## C (R-3, No. 148)
r2SCAN results
average volume per atom: 5.6 A^3/atom
experiment: C (Fd-3m): volume 5.67 Å³/atom (diffraction)

## ScAlCTe (R3m, No. 160)
PBEsol results
average volume per atom: 21.4 A^3/atom

## CdHgSTe (R3m, No. 160)
PBEsol results
average volume per atom: 29.5 A^3/atom

## ScZnGaO4 (R3m)
r2SCAN results
average volume per atom: 11.7 A^3/atom

## Ni2PdAu (Pmm2, No. 25)
EAM (force field) results
average volume per atom: 13.7 A^3/atom

## rock-salt RbH
r2SCAN+D3(BJ) results
average volume per atom: 26.0 A^3/atom
experiment: volume 27.35 Å³/atom (298 K, diffraction)

## Bi5SbTe5Se (P3m1)
PBE+D3(BJ) results
average volume per atom: 32.4 A^3/atom

## YSc2N3 (C2/m, No. 12)
r2SCAN results
average volume per atom: 12.5 A^3/atom

## Heusler LaAg2In
PBE results
average volume per atom: 23.8 A^3/atom
experiment: volume 22.90 Å³/atom (diffraction)

## KNaAg4S3 (Cm, No. 8)
PBEsol results
average volume per atom: 21.0 A^3/atom

## PtNiSi2 (Pmn21, No. 31)
MACE-MPA-0 (machine-learned potential) results
average volume per atom: 13.8 A^3/atom

## Ta3Si2Ge4 (C2, No. 5)
MACE-MPA-0 (machine-learned potential) results
average volume per atom: 15.5 A^3/atom